First-principles data

Q: What does r2SCAN-L give for Ta2CoIrGe2 (Pmc21, no. 26) (+1.2% biaxial strain in the (100) plane) (remark: doubtful: the average over energy may be far from the value at the Fermi level itself, and can even change the other way)?
A: The density of states N(E) averaged over approximately EF ± 0.4 eV is 0.427 states/eV per atom.

Experiment gives C8H6O4S2W (P-1) at ambient pressure a volume of 13.60 Å³/atom (100 K, diffraction).
Task: estimate the HSE06+D3 result for C8H6O4S2W (P-1, no. 2) (at 1 GPa).
Answer: volume 12.5 Å³ per atom

Experiment gives Mg3P2 (Ia-3) a band gap of 1.6 eV (approximate value).
Q: What does PBEsol give for Mg3P2 (C2/m, no. 12)?
A: The computed energy band gap is 1.31 eV.

Q: What does LDA give for Mg2MnCl6 (C2/m, no. 12) (spins alternating (001) planes)?
A: The total magnetic moment per atom is 0.00 μB/atom.

Task: estimate the r2SCAN result for W3CrO12 (Cm, no. 8) (at 5 GPa).
Answer: longest O–neighbour distance in the first coordination sphere 2.082 angstrom and ΔV/V0 -3.073 %

Experiment gives CO2 (I, Pa-3) at ambient pressure a bulk modulus of 6.1 GPa.
Q: What does HSE06+D3 give for CO2 (Cmce) (at 0.5 GPa)?
A: The B0 is 11 GPa.

Q: What does MACE-MPA-0 (machine-learned potential) give for Al2GaPAs2 (Imm2, no. 44)?
A: The lowest zone-center optical phonon frequency (negative if imaginary) is 102.0 cm⁻¹.

Q: What does PBEsol give for Co3Ni7 (C2/m, no. 12)?
A: The formation energy from the elements is 0.00 eV per atom.

Task: estimate the PBEsol result for NiAgCu2 (P2/m, no. 10) (-1% biaxial strain in the (100) plane).
Answer: computed energy band gap 0.00 eV

Task: estimate the r2SCAN result for InGaBi2 (C2/m, no. 12) (+2.4% biaxial strain in the (001) plane).
Answer: volume 29.2 Å³ per atom

Task: estimate the r2SCAN result for GdSn (Pm-3m, no. 221) (on the lattice of LaSn) (remark: doubtful).
Answer: density of states N(E) averaged over approximately EF ± 0.2 eV 1.195 states/eV per atom

Q: What does HSE06+D3 give for C10H9N3 (P-1, no. 2) (at 1.5 GPa)?
A: The longest N–neighbour distance in the first coordination sphere is 1.449 angstrom and the ΔV/V0 is -9.706 %.

Task: estimate the PET-OMat-S (machine-learned potential) result for La3RuGa2Zn3 (P-62m, no. 189) (remark: without LO-TO splitting).
Answer: maximum zone-center phonon frequency (no LO-TO splitting) 161 cm⁻¹

Task: estimate the PBEsol result for Sc3Ni2Cu (P-3m1, no. 164) (-2.4% biaxial strain in the (0001) plane).
Answer: density of states N(E) averaged over approximately EF ± 0.4 eV 0.702 states/eV per atom, strain energy per atom 10.91 meV/atom and mean in-plane stress σ∥ (positive = tensile) -4.851 GPa

Task: estimate the HSE06+D3(BJ) result for SiSSe (Pmm2).
Answer: computed lowest direct band-gap energy E_dir 1.717 eV

Task: estimate the PET-OMat-S (machine-learned potential) result for Cu8Ga (I4/mmm, no. 139) (+2% uniaxial strain along [001]).
Answer: volume 12.2 Å³ per atom

Q: What does r2SCAN give for W3Pt (Pm-3n, no. 223)?
A: The B0 is 317 GPa.

Task: estimate the r2SCAN result for NbCoNi2Al4 (P4/mmm, no. 123).
Answer: density of states N(E) averaged over approximately EF ± 0.2 eV 0.387 states/eV per atom, spin polarisation of the electronic states near the Fermi level -21.68 % and maximum spin magnetic moment on a single atom 1.378 μ_B

Task: estimate the HSE06 result for Sr2Bi2O7 (C2/m, no. 12) (remark: doubtful).
Answer: reciprocal of the direction-averaged inverse hole effective mass 2.913 m₀

Task: estimate the rSCAN result for TiReFe4 (F-43m).
Answer: computed energy band gap 0.00 eV

Q: What does rSCAN give for Mg2C3 (C2/m, no. 12)?
A: The volume is 10.7 Å³ per atom.

Q: What does r2SCAN+D3(BJ) give for TaWZr2S8 (P3m1, no. 156)?
A: The density of states N(E) averaged over approximately EF ± 0.4 eV is 0.316 states/eV per atom.

Task: estimate the MACE-MPA-0+D3(BJ) (machine-learned potential) result for Hf2Zr2Se7Te (Pm, no. 6).
Answer: formation energy from the elements -1.30 eV per atom

Task: estimate the PBEsol result for Ge2MnReO6 (Fm-3m, no. 225) (remark: doubtful).
Answer: formation energy from the elements -1.11 eV per atom

Task: estimate the r2SCAN result for Cs2PtC6N6 (P-31m).
Answer: elastic constant C33 11.63 GPa, elastic constant C44 5.85 GPa, Poisson's ratio νH in the Hill approximation 0.399, longitudinal sound velocity vl (polycrystalline) 2.479 km/s, vt (polycrystal) 1.018 km/s and Debye temperature ΘD from the average sound velocity 115.6 K

Task: estimate the r2SCAN result for L10 MnPt.
Answer: total magnetic moment per atom 0.00 μB/atom

Q: What does r2SCAN give for Co2Al3 (P-3m1, no. 164) (+2% biaxial strain in the (11-20) plane, other dimensions held)?
A: The density of states N(E) averaged over approximately EF ± 0.2 eV is 0.796 states/eV per atom, the strain energy per atom is 11.54 meV/atom and the mean in-plane stress σ∥ (positive = tensile) is 6.673 GPa.

Q: What does SevenNet-l3i5 (machine-learned potential) give for Hf3MoSe6 (R-3, no. 148)?
A: The B0 is 71 GPa.

Task: estimate the SevenNet-0 (machine-learned potential) result for B8N2AsP3Sb2 (C2, no. 5).
Answer: Hill-averaged shear modulus GH 68.75 GPa, Hill Young's modulus EH 171.3 GPa, Poisson's ratio νH in the Hill approximation 0.246, longitudinal sound velocity vl (polycrystalline) 6.705 km/s, vt (polycrystal) 3.894 km/s and Debye temperature ΘD from the average sound velocity 561.3 K

Task: estimate the LDA result for SrPbSi (Pnma, no. 62) (remark: doubtful: it includes the strain energy of another functional's geometry).
Answer: formation energy from the elements -0.26 eV per atom

Task: estimate the PBEsol result for Co2FePd (P4/nmm).
Answer: B0 216 GPa

Q: What does GAM give for La4PS7 (P-4m2) (remark: doubtful: it includes the strain energy of another functional's geometry)?
A: The formation energy from the elements is -1.30 eV per atom.